Calculated properties

Nb3Co4Zn (R-3m) (with the lattice vectors of Cr3Co4Zn) was studied in DFT (PBEsol) (remark: without LO-TO splitting), where its maximum zone-center phonon frequency (no LO-TO splitting) equals 337 cm⁻¹.

Ag2TlBiCl6 (R3) ((0001) in-plane biaxial strain of +2%) was studied in DFT (PBEsol), where its V/N equals 27.4 Å^3/atom.

Within DFT (r2SCAN), aluminum vanadate (Cmcm) is found to have a speed of sound (shear waves, polycrystal) of 4.542 km/s and a θ_D^el of 679.3 K.

VPdPt2 (P4/mmm) was studied in SCAN, where its electronic density of states near the Fermi level (within about 0.4 eV) equals 0.819 states/eV per atom, its spin polarization ratio near the Fermi energy equals 52.28 % and its largest single-site spin moment (m_max) equals 1.524 μ_B.

Sc2TeSe3 (P1) (-3% biaxial strain in the (010) plane) was studied in DFT (LDA), where its V/N equals 23.3 Å^3/atom.

CuCN (P6mm) (on the lattice of AuCN) was studied in HSE06+D3, where its calculated minimum direct band gap equals 3.519 eV.

CdHgSe2 (R3m) was studied in DFT (LDA), where its lowest ω_opt(Γ) (< 0 if imaginary) equals 24.23 cm⁻¹.

Within DFT (PBEsol), SrAl (Cmcm) (remark: without LO-TO splitting) is found to have a maximum zone-center phonon frequency (no LO-TO splitting) of 309 cm⁻¹.

Ba2Y2AgAuSe2Te4 (Amm2) was studied in DFT (PBEsol), where its formation energy per atom equals -1.37 eV atom⁻¹.

Ti5Mo (Cmmm) was studied in hybrid DFT (HSE06) (remark: without LO-TO splitting), where its maximum zone-center phonon frequency (no LO-TO splitting) equals 281 cm⁻¹.

Within MACE-MPA-0 (machine-learned potential), CaAl2C2 (P-3m1) ((0001) in-plane biaxial strain of -3.6%) is found to have a V/N of 12.4 Å^3/atom.

Within DFT (r2SCAN), SrCa2Ga (P4/mmm) is found to have a phonon-limited basal-plane resistivity at room temperature of 31.38 μΩ-cm, a c-axis electron-phonon resistivity at room temperature of 21.15 μΩ-cm, a λ_e-ph of 0.319 and an electron MFP at room temperature of 6.857 nm.

Within DFT (PBEsol), TiIr3 (R-3m) is found to have a V/N of 14.1 Å^3/atom. Experiment gives TiIr3 (Pm-3m) a volume of 14.36 Å³/atom (diffraction).

Within DFT (PBEsol), Ni2RhAl (P4/mmm) (remark: without LO-TO splitting) is found to have a maximum zone-center phonon frequency (no LO-TO splitting) of 338 cm⁻¹.

β-Zn2P2O7 (C2/m) was studied in SevenNet-l3i5 (machine-learned potential), where its largest normal-mode wavenumber at the simulation cell's Brillouin-zone center equals 1067 cm⁻¹.

Fe6AlGaSi4 (I4/mmm) ([001] axis strained uniaxially by +3%) was studied in AM05, where its electronic density of states near the Fermi level (within about 0.4 eV) equals 0.667 states/eV per atom, its total energy per atom referenced to zero strain equals 8.133 meV atom⁻¹ and its σ (uniaxial, tension positive) equals 8.335 GPa.